DFT results

When In$_{14}$La$_{16}$O$_{48}$RuSn (P$\bar{1}$, #2) is calculated with HSEsol, the calculated VBM–CBM gap is 2.1 eV.
We ran r2SCAN+rVV10 on Al$_4$RbSb$_3$Te$_2$ (P$\bar{4}$m2, #115) and found that its B$_0$ is 40 GPa.
We ran r2SCAN on GaInO$_2$ (R$\bar{3}$m, #166) and found that its formation energy per atom is -1.6 eV/atom.
When PtTe$_{36}$Zn$_{35}$ (Pmm2, #25) is calculated with r2SCAN+rVV10 (remark: the magnetic order is undecided), the magnetic moment is 0.0 μ_B/atom.
When O$_4$SnTa (C2/c, #15) is calculated with r2SCAN, the formation energy per atom is -2.5 eV/atom.
We ran HSE06 on half-Heusler ErNiSb (F$\bar{4}$3m, #216) (remark: 4f levels left out) and found that its calculated VBM–CBM gap is 0.4 eV.
We ran PBEsol on As$_2$Sc$_3$Se (Immm, #71) and found that its shear modulus of elasticity is 61 GPa and its modulus of elasticity is 149 GPa.
When Cs$_2$Na (P4$_2$/mnm, #136) is calculated with r2SCAN, the density is 1.54 g/cc, the cohesive energy of the solid is 0.73 eV/atom and the DOS at E$_F$ is 0.582 per eV per atom.
When the (131) surface of ErNiGe3 (Cmmm) is calculated with RPBE, the ΔE_H (RPBE) is -0.04 eV, the E$_{ads}$ of CH$_3$ (RPBE) is 0.77 eV and the ΔE_H* − ΔE_CH$_3$* from RPBE is -0.81 eV.
When Lu12AgTa3O28 (P2) is calculated with r2SCANh, the magnetic moment is 0.0 μ_B/atom.
We ran HSE06 on In$_2$K$_8$Na$_2$OS$_7$ (P1, #1) and found that its calculated VBM–CBM gap is 3.4 eV.
When Na replacing Hg (Na$_\text{Hg}$) in Hg$_2$MoO$_8$W (Pc, #7) is calculated with r2SCAN, against HSE06's band edges, the acceptor CTL w.r.t. VBM is 0.66 eV and the depth of the deepest CTL from the closest band edge is 0.66 eV.
In the lab, Ni7Zr2 (C2/m) shows a formation enthalpy of -365.4 kJ/mol (298 K, direct synthesis calorimetry). We ran r2SCAN on Ni$_7$Zr$_2$ (Fmmm, #69) and found that its formation energy per atom is -0.4 eV/atom.
When Ag$_3$I$_6$Sc (P31m, #157) is calculated with r2SCAN, the formation energy per atom is -0.7 eV/atom.
We ran a search for hops corrected in HSE06 (with a learned potential, which alone relaxed some or all structures) on CuO$_4$ScZn$_2$ (P$\bar{3}$m1, #164) (ion: O, by: vacancy, directions: 1) (remark: here with no correction for the supercell's size) and found that its HSE06 hybrid-functional diffusion barrier of oxygen vacancies along the easiest route is 0.37 eV.
We ran r2SCAN on interstitial H in Ni2GaSi3 (Pn-3m) and found that its H binding energy (one added atom) is -1.28 eV, its volume change on inserting one H atom is 3.6 Å3 and its total magnetic moment of the cell with one extra H atom relative to the pristine cell is 0.00 μB.
We ran r2SCAN+rVV10 on HfLaAsS2 (Pnma) and found that its calculated VBM–CBM gap is 0.0 eV.
We ran r2SCAN on B$_3$Hf$_6$Tl$_4$ (P$\bar{3}$m1, #164) and found that its B$_0$ is 101 GPa.
We ran r2SCANh on O$_{48}$PdSn$_{15}$Zn$_{16}$ (R3, #146) and found that its cell volume per atom is 11 A^3/atom.
We ran LDA on the (100) surface of Be$_4$Ni$_5$Si$_2$ (Immm, #71) (spin polarisation off) and found that its surface energy σ is 2.4 J/m².
When Ag$_3$As$_3$Ga$_2$O$_{12}$ (Ia$\bar{3}$d, #230) is calculated with r2SCAN, the shear modulus of elasticity is 50 GPa and the modulus of elasticity is 133 GPa.
When Sb$_3$Se$_{17}$W$_{10}$ (Pm, #6) is calculated with r2SCAN+rVV10 (remark: the magnetic order is undecided), the magnetic moment is 0.0 μ_B/atom.
When CuN$_{32}$Ni$_{15}$Th$_{16}$ (I4/m, #87) is calculated with r2SCAN, the density is 10.33 g/cc, the formation energy ΔE$_{cp}$ relative to the most competing phases is 38 meV atom⁻¹, the cohesive energy of the solid is 6.09 eV/atom and the DOS at E$_F$ is 0.21 per eV per atom.
When KPS$_2$Y$_2$ (P$\bar{3}$m1, #164) is calculated with r2SCAN, the cell volume per atom is 25 A^3/atom.
When the (112) surface of I$_4$PdRbTl (P4/mmm, #123) (against: TiO2) is calculated with r2SCAN+rVV10 (remark: about 1.2 eV less on a face of like energy), the ionisation energy I at the semilocal level is 5.87 eV and the χ (semilocal DFT) is 4.94 eV.
We ran HSE06 on Ge$_{16}$O$_{47}$TeTi$_8$ (P1, #1) and found that its formation energy per atom is -2.1 eV/atom.
When the (110) surface of AsTe (Fm$\bar{3}$m, #225) is calculated with r2SCAN+rVV10, the vacuum work function is 4.4 eV.
When Co$_3$GaTa$_2$ (P6$_3$/mmc, #194) is calculated with PBEsol, the cell volume per atom is 13 A^3/atom.
We ran r2SCAN on the (102) surface of MgTi8O6 (P2/m) and found that its surface energy σ is 1.4 J/m².
When IMg$_{12}$SbTe$_{10}$ (Pmm2, #25) is calculated with HSE06, the calculated minimum direct band gap is 2.50 eV and the calculated electronic band gap E$_g$ with SOC included is 2.38 eV.
We ran r2SCAN on the (11-20) surface of Co2NiSb3 (P63/mcm) and found that its non-dissociative H$_2$S adsorption energy with the r2SCAN functional is -0.59 eV.
When Ba7Cu2Bi (P4bm) is calculated with r2SCAN+rVV10 (remark: the magnetic order is undecided), the magnetic moment is 0.1 μ_B/atom.